SnSi4Ge5 (Cm) was studied in SevenNet-0 (machine-learned potential) (remark: without LO-TO splitting), where its top optical phonon equals 335 cm-1. Within DFT-r2SCAN, CrTiCN (Cm) (remark: doubtful: it includes the strain energy of another functional's geometry) is found to have an energy of formation of -0.9 eV/atom. Within SCAN, ZnHgSSe (Pmm2) (+3% biaxial strain in the (001) plane) is found to have a calculated band gap of 0.4 eV. Pt6CoSi (P4/mmm) (at 1.5 GPa) was studied in DFT-PBE, where its net moment equals 0.4 μB/atom. cubic FeBaO3 (Pm-3m, #221) ((001) in-plane biaxial strain of +1%) was studied in DFT-HSE06, where its largest spin moment on one atom equals 3.733 μB. Within PET-OMAD-S (machine-learned potential), PdNiLi4As4 (C2/m, #12) ((001) in-plane biaxial strain of -1%) is found to have an energy relative to the unstrained cell of 0.719 meV/atom and a mean in-plane stress, positive in tension of -0.704 GPa. A 2D slab of ZrS2 (-0.75% uniaxial strain along the shortest lattice vector) was studied in DFT (LDA), where its lowest optical phonon at the zone centre (negative if imaginary) equals 165.6 cm⁻¹. Within revPBE+D3(BJ), MgF2 (Imma) (started as Imma) is found to have an energy relative to the Pa-3 structure of 183.3 meV/atom. Within PBEsol+D3, MgCdGa4O8 (F-43m) is found to have a mean electron mass of 0.22 m_e. Within HSE06@PBE, GeSi2N4 (Imma, #74) (+3.38% shear deformation between [010] and [001]) is found to have a calculated smallest direct gap of 3.053 eV. Within MACE-MPA-0 (machine-learned potential), Pb6SSe3Te2 (P3m1) is found to have a lowest optical phonon at the zone centre (negative if imaginary) of 18.92 cm⁻¹. A sheet of HfZrS2Se2 was studied in DFT-PBE, where its lowest optical phonon at the zone centre (negative if imaginary) equals 52.43 cm⁻¹. InSc2Y3Sb6 (P3m1, #156) was studied in PET-OMAD-S (machine-learned potential), where its lowest optical phonon at the zone centre (negative if imaginary) equals 38.18 cm⁻¹. Within DFT (LDA), WVSe4 (P-6m2) is found to have a density of states within about 0.2 eV of the Fermi level of 0.435 states/eV per atom, a spin polarisation near the Fermi level of -16.89 % and a largest spin moment on one atom of 0.536 μB. Within SevenNet-l3i5 (machine-learned potential), NbTa3C4 (Pm-3m, #221) is found to have a volume of 11 Å³/atom. Within MACE-MPA-0 (machine-learned potential), In2CN (R-3m, #166) is found to have a bulk modulus of 109 GPa. In2ScBN4 (C2/m, #12) was studied in MACE-MPA-0 (machine-learned potential), where its volume equals 11 Å³/atom. WRe2SnTe8 (Pm) (at 8 GPa) was studied in PBE+D3(BJ), where its longest distance from Sn to its first shell of neighbours equals 3.304 Å and its change in volume equals -11.54 %. Within PET-MAD-S 1.6 (machine-learned potential), W3Ti5C4 (R3m, #160) ((0001) in-plane biaxial strain of -0.5%) is found to have a volume of 13 Å³/atom. AlInAsP (Pmm2, #25) ((001) in-plane biaxial strain of -1%) was studied in DFT-PBEsol, where its mean electron mass equals 0.30 m_e. GaBO2S (Ima2, #46) (+2.4% shear deformation between [010] and [001]) was studied in DFT-r2SCAN (remark: doubtful), where its hole mass (harmonic mean over directions) equals 3.066 m_e. RbLaS2 (R-3m) (-1% biaxial strain in the (0001) plane) was studied in WC, where its energy relative to the unstrained cell equals 1.926 meV/atom and its mean in-plane stress, positive in tension equals -0.879 GPa. HfSiC2 (P6_3mc, #186) was studied in SevenNet-0 (machine-learned potential), where its bulk modulus equals 191 GPa. Within DFT-PBEsol, a 2D slab of SnO (+4% in-plane uniaxial strain perpendicular to the shortest lattice vector) is found to have a mean electron mass of 0.43 m_e. Cd6S3Se2Te (Cm, #8) was studied in PET-OMAD-S (machine-learned potential), where its volume equals 27 Å³/atom. Al4AsSb3 (R3m, #160) ((0001) biaxial strain, ε∥ = +3%, ε⊥ = 0) was studied in PBE0, where its calculated band gap equals 1.4 eV. Zr2GeSn (P3m1, #156) was studied in DFT-PBE (remark: doubtful), where its volume equals 24 Å³/atom. Within DFT-HSE06, Th2FeS5 (C2/c) (spins ferromagnetic) is found to have a net moment of 0.5 μB/atom. In the lab, unstrained SnO2 (P42/mnm) shows a volume of 11.91 Å³/atom (diffraction). Within DFT-PBEsol, rutile SnO2 (P4_2/mnm, #136) (-1.5% uniaxial strain parallel to [001]) is found to have a volume of 12 Å³/atom. TiIrNi2Si8 (Cmmm) was studied in DFT-PBEsol, where its energy of formation equals -0.4 eV/atom. Within SevenNet-0 (machine-learned potential), NbSiC2 (P6_3mc, #186) is found to have a shear modulus (Hill average) of 67.28 GPa, a Young's modulus (Hill average) of 181.0 GPa, an elastic constant C11 of 300.8 GPa, an elastic constant C12 of 135.9 GPa, an elastic constant C13 of 139.7 GPa and an elastic constant C33 of 319.2 GPa. A 2D slab of GeBi2Te4 (both in-plane lattice constants changed by +3%) was studied in optB88-vdW (remark: doubtful), where its electron affinity equals 4.9 eV.